TaNb2C3 (space group P-3m1), uniaxial [0001] strain of +3.6% by DFT-PBE -> D(E) averaged from about 0.2 eV below to about 0.2 eV above EF 0.350 states/eV per atom, strain energy Es 19.49 meV/atom, uniaxial stress (tension positive) 15.39 GPa
VNbS4 (space group Cmmm), at 2 gigapascals by DFT-PBEsol -> lattice parameter along the a axis 8.175 Å, b 8.235 Å, length of lattice vector c 3.195 Å, ρ_calc 4.202 g/cm^3, average distance from each atom to its closest neighbor 2.318 Å, d_min(Nb–first shell) 2.390 Å
ordered W0.5Mo0.5Se1.5Te0.5, nanosheet, uniaxial Δa/a0 = +0.75%, with a the shortest lattice vector by DFT-PBE (remark: doubtful) -> E_vac − E_CBM 4.0 eV
TiNbAl6 (space group C2/m) by DFT-PBEsol -> D(E) averaged from about 0.2 eV below to about 0.2 eV above EF 0.328 states/eV per atom
tantalum(IV) selenide, nanosheet by DFT-PBE -> average distance from each atom to its closest neighbor 2.614 Å, thickness excluding van der Waals radii 3.354 Å, lattice parameter along the a axis 3.473 Å, mean distance between the tantalum site and the 6 closest atoms 2.614 Å
Hf2Zr2WC5 (space group R-3m), -1% biaxial strain in the (0001) plane by DFT-PBEsol -> perpendicular strain ε⊥ along the (0001) normal 0.660 %
TaFe2 (space group Fd-3m) by SevenNet-0 (machine-learned potential) -> isotropic aggregate VP 4.227 km/s, shear sound speed (polycrystalline) 1.965 km/s, Debye temperature (elastic) 280.1 K
PbSi2C3 (space group P3m1) by PET-OMat-S (machine-learned potential) (remark: without LO-TO splitting) -> highest optical phonon frequency at Γ 849 cm⁻¹
cubic ScPb2TaO6 (space group Fm-3m) by AM05 -> volume per atom 13 Å^3/atom
KPb2PCl2 (space group P-6m2) by PBE+D3(BJ) -> volume per atom 29 Å^3/atom
Au (space group Fm-3m) by SevenNet-0 (machine-learned potential) -> volume per atom 18 Å^3/atom; vs observed: volume 16.88 Å³/atom (293 K, diffraction)
AgBeN (space group P2_1/c) by vdW-DF2 (remark: doubtful: it includes the strain energy of another functional's geometry) -> E_f -0.3 eV atom⁻¹
cubic silver tantalate, -3% biaxial strain parallel to (001) by DFT-PBEsol -> harmonic average of the effective mass of holes over crystal directions 0.811 m_0, strain energy Es 40.33 meV/atom, mean in-plane stress (negative in compression) -18.23 GPa
Ge5SiP6 (space group Cm), uniaxial [100] strain of -1.2% by PBE+D3(BJ) -> maximum distance from Ge to its first-shell neighbors 2.479 Å, average transverse strain 0.144 %
TiSi3O8 (space group C2) by DFT-PBEsol -> electron effective mass m* 4.75 m_0
tetragonal zirconium(II) hydride by DFT-PBE -> E_f -0.6 eV atom⁻¹; vs observed: formation enthalpy -169 kJ/mol (single crystal, 298 K)
NbMoN2 (space group P3m1) by DFT-PBEsol -> volume per atom 10 Å^3/atom
ordered Mg0.5Zn0.5Al2O4 (space group F-43m), at 10 gigapascals by DFT-PBE -> volume per atom 9 Å^3/atom
Y4ZnP4O (space group P-43m) by DFT-PBEsol -> volume per atom 20 Å^3/atom
Li2GeTeO6 (space group R3), -1% biaxial strain parallel to (0001) by LAK -> volume per atom 9 Å^3/atom
ordered VS1.5Se0.5, nanosheet by DFT (LDA) -> net magnetic moment μ 0.1 μ_B/atom
RbNiPbF7 (space group Cmcm) by PBE+U -> net magnetic moment μ 0.0 μ_B/atom
Sn2SiGe3 (space group Cm), ε = +1.5% along [010], all other strain components zero by GFN1-xTB (tight binding) -> strain energy Es 1.803 meV/atom, uniaxial stress (tension positive) 1.409 GPa
HfZrSi8C10 (space group Cm) by DFT-PBE -> mean distance between the zirconium site and the 4 closest atoms 2.167 Å
ZrS (space group P4/nmm), -0.75% biaxial strain in the (001) plane by rev-vdW-DF2 -> volume per atom 18 Å^3/atom; vs observed: unstrained ZrS (P4/nmm): volume 19.88 Å³/atom (diffraction)
In5Sn (space group R32) by DFT-PBEsol -> minimum optical phonon frequency ω_min at the Γ point (imaginary modes negative) 31.06 cm⁻¹
ordered Mg0.5Cd0.25Zn0.25O (space group P4/mmm), under biaxial strain of -1.5% in the (100) plane, other dimensions fixed by MACE-MPA-0 (machine-learned potential) (remark: without LO-TO splitting) -> highest optical phonon frequency at Γ 576 cm⁻¹
wurtzite BeSe (space group P63mc), -3% biaxial strain in the (0001) plane by rVV10 -> theoretical direct band gap 3.935 eV; vs observed: unstrained BeSe (zincblende, F-43m): smallest direct gap 5.5 eV (direct gap at zone centre)
Ta2Ru2CN3 (space group P3m1) by DFT-PBE -> theoretical band-gap energy 0.0 eV
Pb2ZrSnO6 (space group P4/mmm) by MACE-MPA-0 (machine-learned potential) -> minimum optical phonon frequency ω_min at the Γ point (imaginary modes negative) -124.2 cm⁻¹
ordered Hf0.75Ti0.25O2 (space group P-43m) by DFT-PBEsol (remark: without LO-TO splitting) -> highest optical phonon frequency at Γ 731 cm⁻¹
Co3PdB2 (space group Fmm2), spins ferromagnetic by DFT-r2SCAN -> theoretical band-gap energy 0.0 eV